DFT results

| Formula | Space group | System | Theory | Average volume per atom [Å3/atom] | experimental value |
|---|---|---|---|---|---|
| Rh₃Al | I4/mmm, #139 | - | PET-OMAD-S (machine-learned potential) | 13 | - |
| Sn₂BiSbSe₅ | R3m, #160 | - | BEEF-vdW | 31 | - |
| Cu₂ZnZrS₂Te₂ | Fmm2, #42 | at 4 GPa | HISS | 22 | - |
| Cs₂MoOF₅ | I4mm, #107 | -2.4% biaxial strain in the (001) plane | DFT-PBEsol | 20 | - |
| Ga₂BNAs₂ | Cm, #8 | - | PET-OMat-S (machine-learned potential) | 16 | - |
| Ir₈PdPt | P4/m, #83 | - | MACE-MPA-0 (machine-learned potential) | 14 | - |
| InGa₅Sb₆ | P3m1, #156 | -2% biaxial strain in the (10-10) plane | r2SCAN+D3(BJ) | 29 | - |
| zinc oxide | F4̄3m, #216 | -2.4% uniaxial strain along [110] | CHGNet 0.3.0 (machine-learned potential) | 12 | unstrained ZnO (P63mc): volume 11.90 Å³/atom (293 K, diffraction) |